DFT results

[r²SCAN] RhZn2In (I-4m2): basal-plane ρλ = 12.09 10⁻¹⁶ Ω m², product of resistivity and electron mean free path along the c direction = 19.22 10⁻¹⁶ Ω m²
[HSE] ordered Ga0.75Al0.25P0.5As0.5 (Pmm2), at 0.5 gigapascals: calculated Eg (direct) = 2.066 eV
[HSEsol] Pb2OFBr (Cmme): maximum zone-centre vibrational frequency of the computational cell = 452.0 cm^-1
[PET-OMat-S (machine-learned potential)] Nb3Pd2 (I4/mmm), -1.5% isotropic strain within the (001) plane: min. optical phonon freq. at Γ (imag. as negative) = 79.81 cm^-1
[DFT-LDA] Pt8NiPd (P4/m): net magnetization = 0.1 μB per atom
[HSE] BaAu2P4 (Fddd), +1% isotropic strain within the (010) plane: longest center-to-vertex distance in the Au coordination polyhedron = 2.367 Å, out-of-plane strain ε⊥ for the (010) orientation = -1.228 %
[PET-OMAD-S (machine-learned potential)] ordered In0.5Ga0.5P0.5As0.5 (P3m1), -1.6% isotropic strain within the (10-10) plane (remark: without LO-TO splitting): top zone-centre optical mode = 359 cm^-1
[PET-OMat-S (machine-learned potential)] BaFeRhP2 (I-4m2), +1% axial strain in the [001] direction: min. optical phonon freq. at Γ (imag. as negative) = 82.48 cm^-1
[r²SCAN+D3(BJ)] ordered Ga0.8Al0.2Sb (Imm2): calculated electronic band gap = 0.8 eV [measured: Ga0.8Al0.2Sb (alloy, F-43m): band gap = 0.94 eV (300 K, cast ingot, p-type 8.6e17 to 2.8e18 cm-3, optical)]
[HSE] IrGe (P213): heat of formation = -0.3 eV/atom [measured: IrGe (Pnma): formation enthalpy = -66.21 kJ/mol (direct synthesis calorimetry)]
[WC] LiCdAs (P63mc): calculated electronic band gap = 0.0 eV
[r²SCAN] Zn4S2SeTe (I-42m): calculated Eg (direct) = 1.814 eV
[r²SCAN+D3(BJ)] K3TaS2Se2 (Fmm2): calculated electronic band gap = 2.6 eV
[r²SCAN] YAlO3 (Pnma): mean atomic volume = 10 Å3/atom [measured: YAlO3 (P63/mmc): volume = 12.34 Å³/atom (diffraction)]
[HSE] Ge2As2Te5 (P-3m1), -2.25% axial strain in the [11-20] direction (remark: doubtful): calculated electronic band gap = 0.4 eV
[PBE0] W2SO5 (P4mm) (remark: without LO-TO splitting): top zone-centre optical mode = 1089 cm^-1